r²SCAN gives rhombohedral InCu (No. 166) (remark: doubtful) a ⟨v_F⟩ of 11.37 10⁵ m/s.
WC predicts that trigonal Hg3S2Se (No. 164) (remark: doubtful) has a density of states at the Fermi energy of 0.450 states/eV per atom.
GGA-PBE predicts that tetragonal NiCo2Mn3 (No. 123) has a mean atomic volume of 12 A^3/atom.
r²SCAN predicts that orthorhombic Fe3MnRb4F12 (No. 65) has a largest on-site spin moment of 4.640 Bohr magnetons.
r²SCAN predicts that monoclinic Ga4Ru3 (No. 12) has a density of states N(E) averaged over approximately E_F ± 0.2 eV of 0.699 states/eV per atom.
LDA gives ZnPbO2 (P4mm) an elastic stiffness coefficient c33 of 24.71 GPa and an elastic stiffness coefficient c44 of 6.86 GPa.
r²SCAN gives monoclinic Sn3TiS4Se4 (No. 12) ((010)-plane biaxial strain: +3%, cell clamped out of plane) an E_strained − E_unstrained of 12.47 meV atom⁻¹ and a mean biaxial stress (tension positive) of 2.637 GPa.
r2SCAN+rVV10 gives monoclinic SnCd2SiN4 (No. 7) (sheared by +4.5% between the [010] and [001] axes) an electron band mass of 0.15 mₑ.
r2SCAN+D3(BJ) gives Sr2N (R-3m) a density of states N(E) averaged over approximately E_F ± 0.2 eV of 0.294 states/eV per atom and a ⟨v_F⟩ of 5.061 10⁵ m/s.
r²SCAN gives CrMnSeTe (P3m1) (on the lattice of CrFeSeTe) a density of states N(E) averaged over approximately E_F ± 0.2 eV of 0.357 states/eV per atom, a ⟨v_F⟩ of 3.365 10⁵ m/s, a spin polarization near the Fermi level of 2.35 % and a largest on-site spin moment of 3.756 Bohr magnetons.
SCAN predicts that orthorhombic LiGe2N3 (No. 36) has a calculated smallest valence-to-conduction band gap at the same k-point of 3.396 eV. When LiGe2N3 (Cmc21) is measured, the band gap is 4.16 eV.
GGA-PBE predicts that orthorhombic NiPtW2 (No. 47) (+1% (001) biaxial strain) has a lattice parameter a of 2.728 Å, a b of 4.035 Å, a lattice parameter c of 5.377 Å, a density of 17.43 g/cm3, an average distance from each atom to its closest neighbor of 2.620 Å and a min. Ni–1NN distance of 2.689 Å.
optB88-vdW gives hexagonal AlZr6SiC4 (No. 187) a mean atomic volume of 16 A^3/atom.
GGA-PBE predicts that orthorhombic Fe11TiPr (No. 44) has a lattice parameter a of 4.698 Å, a b of 8.591 Å and a lattice parameter c of 8.583 Å.
PET-OMat-S (machine-learned potential) predicts that Co3Ni5Ge2Si2 (P3m1) has an elastic stiffness coefficient c44 of 48.36 GPa, a Voigt-Reuss-Hill Poisson ratio ν_VRH of 0.380, a polycrystalline P-wave velocity of 5.664 km/s, a polycrystalline transverse sound velocity of 2.489 km/s and a Debye temperature from elastic constants of 373.1 K.
rVV10 gives OsIrTe4 (P2/m) a density of 9.482 g/cm3, an average distance from each atom to its closest neighbor of 2.704 Å, a lattice parameter a of 5.709 Å, a b of 3.969 Å, a lattice parameter c of 6.900 Å and a ∠(a, c) of the conventional cell of 90.04 degrees.
PET-OMAD-S+D3(BJ) (machine-learned potential) predicts that trigonal CdMgPI (No. 156) ((0001)-plane biaxial strain: +1%, cell clamped out of plane) has a minimum optical phonon frequency ω_min at the Γ point (imaginary modes negative) of 34.24 cm-1.
GGA-PBEsol gives monoclinic MnMgSeTe (No. 6) (under uniaxial strain of +1% in the [001] direction) a longest Te bond length in the first coordination shell of 2.955 Å and an avg. transverse strain ε_T of -0.264 %.
TASK predicts that hexagonal MoSSe (No. 186) (uniaxial ε_[1-100] = +1.6%, ε_⊥ = 0) (remark: doubtful) has an electron band mass of 0.60 mₑ.
GGA-PBE gives a freestanding sheet of ordered Mg0.5Cd0.5Cl2 (remark: without LO-TO splitting) a highest phonon wavenumber at q = 0 (without LO–TO splitting) of 312 cm-1.
LDA predicts that wurtzite boron phosphide (at a pressure of 10 GPa) (remark: without LO-TO splitting) has a highest phonon wavenumber at q = 0 (without LO–TO splitting) of 860 cm-1. Experiment gives BP (zinc blende, F-43m) at ambient pressure a highest zone-centre phonon of 794 cm⁻¹ (300 K, Raman scattering).
r²SCAN gives orthorhombic AuInO (No. 67) (at a pressure of 3 GPa) a mean atomic volume of 19 A^3/atom.
GGA-PBE predicts that tetragonal ordered Ta0.5Nb0.5C (No. 123) has a bulk elastic modulus of 314 GPa.
MACE-MPA-0 (machine-learned potential) gives orthorhombic GeSnMgO3 (No. 25) (at a pressure of 12 GPa) a mean atomic volume of 13 A^3/atom.
MACE-MPA-0+D3(BJ) (machine-learned potential) gives ScN (P63/mmc) a mean atomic volume of 13 A^3/atom. Measurements on ScN (Fm-3m) find a volume of 11.39 Å³/atom (diffraction).
SevenNet-0+D3(BJ) (machine-learned potential) predicts that rhombohedral ordered Cs0.5Na0.5F (No. 166) has an elastic stiffness coefficient c44 of 19.05 GPa.
EAM (force field) gives B2 TiNi (No. 221) a Voigt–Reuss–Hill shear modulus of 42.92 GPa, a Hill-averaged Young's modulus of 116.0 GPa, an elastic stiffness coefficient c11 of 145.8 GPa, an elastic stiffness coefficient c12 of 121.5 GPa, an elastic stiffness coefficient c44 of 92.59 GPa and a Voigt-Reuss-Hill Poisson ratio ν_VRH of 0.351. Measurements on it find a Young's modulus of 83 GPa (austenite, approximate), a C11 of 180 GPa (B2), a C12 of 150 GPa (B2), a C44 of 40 GPa (B2) and a Poisson's ratio of 0.33 (austenite). Measurements on TiNi (phase not stated) find a shear modulus of 27 GPa (parent (austenite) phase).
GGA-PBEsol predicts that trigonal Ca2AsCl (No. 156) (+3% (0001) biaxial strain) has a low-frequency dielectric constant of 11.
PET-OMAD-S (machine-learned potential) predicts that tetragonal SnInCu6 (No. 123) (+0.5% (001) biaxial strain) has a mean atomic volume of 14 A^3/atom.
HSEsol predicts that orthorhombic VZr11O24 (No. 25) has a net magnetic moment μ of 0.0 μ_B/atom.
GGA-PBE predicts that Zr3Ti5Si8 (Pmm2) (at 2 GPa) has a density of states N(E) averaged over approximately E_F ± 0.4 eV of 0.583 states/eV per atom.
GGA-PBEsol gives tetragonal Zr2N2O (No. 139) a bulk elastic modulus of 157 GPa.